Computed values

compound  symmetry  system  method  remark  average volume per atom [Å³ per atom]  measured
TaVSe$_5$  I4mm  -  PET-MAD-S 1.6 (machine-learned potential)  -  37.0  -
Fe$_3$Ni$_3$Si$_2$  Pmmm  under biaxial strain of +2% in the (100) plane  MACE-MPA-0 (machine-learned potential)  -  11.3  -
Ho4Ni13B4  Cmmm  -  PBE  -  13.3  -
Cd2STe  P3m1  +1% uniaxial strain along [11-20]  MS2  -  29.6  -
LaHfTaO$_6$  P312  -  PET-OMat-S (machine-learned potential)  -  14.5  -
3C-silicon carbide  -  under biaxial strain of +2.25% in the (110) plane  EDIP (force field)  -  10.7  unstrained SiC (F-43m): volume = 10.35 Å³/atom (diffraction)
PbSrZr2O6  Cm  -  MACE-MPA-0 (machine-learned potential)  -  15.1  -
LaInO$_3$ (lanthanum indate)  R$\bar{3}$c  ε_[0001] = +2%, uniaxial  PBE  -  14.8  unstrained LaInO3 (Pnma): volume = 13.97 Å³/atom (295 K, diffraction)
AuCuSn$_2$  P$\bar{3}$1m  ε_[1$\bar{1}$00] = -1.2%, uniaxial  PET-OMat-S (machine-learned potential)  -  21.6  -
ordered AlAs$_{0.25}$Sb$_{0.5}$P$_{0.25}$  Pm  -  PET-OMat-S (machine-learned potential)  -  26.0  -
PbHf$_3$C$_3$Sn  P3m1  6 GPa  SevenNet-0 (machine-learned potential)  doubtful: it relaxed to a cell whose proportions differ from the given one's by over 8%  18.4  -
Sb (antimony)  Fm$\bar{3}$m  -  LDA  -  26.4  volume = 24.49 Å³/atom (diffraction)
Ba$_3$LaAs$_2$  Immm  -  r2SCAN  -  35.6  -
PtAu  P$\bar{6}$m2  -  r2SCAN  -  16.6  -
Sr$_2$ZrSnO$_6$  I4/m  -  r2SCAN  -  13.6  -
ordered LiTa$_{0.5}$Nb$_{0.5}$O$_3$  R3  -  PET-OMat-S (machine-learned potential)  -  11.6  -
SiCO$_4$  C222$_1$  ε_[001] = -3.6%, uniaxial  MACE-MPA-0 (machine-learned potential)  -  10.3  -
CsGaO$_2$  Fd$\bar{3}$m  15 GPa  r2SCAN  -  16.5  -
ordered Rb$_{0.4}$K$_{0.6}$Cl  C2/m  under biaxial strain of -2% in the (001) plane  SevenNet-0+D3(BJ) (machine-learned potential)  -  27.9  -
KAuMnS2  I-4m2  -  PET-OMat-S (machine-learned potential)  not the ground state  23.2  -
CrSb$_2$ (chromium diantimonide)  Pnn2  -  PBEsol  -  21.9  CrSb2 (Pnnm): volume = 22.59 Å³/atom (diffraction)
Cu3Au-type TiZn$_3$  -  ε_[110] = +1%, uniaxial  LDA  -  13.9  unstrained TiZn3 (Pm-3m): volume = 15.20 Å³/atom (diffraction)
B1 scandium nitride  -  -  r2SCAN  -  11.5  volume = 10.94 Å³/atom (diffraction)
GeSi$_5$  Pmma  1.5 GPa  GFN1-xTB (tight binding)  -  22.0  -